Formula	Space group	Method	V/N [A^3/atom]	measured
neodymium dititanate pyrochlore	-	HSE06	12	Nd2Ti2O7 (P21): volume = 12.25 Å³/atom (diffraction)
technetium silicide (Tc₃Si)	C2/m, monoclinic	r2SCAN	13	-
indium tantalum fluoride (InTaF₆)	Ia3̄, cubic	r2SCAN	18	-
K2PbS2	P31m	HSEsol	29	-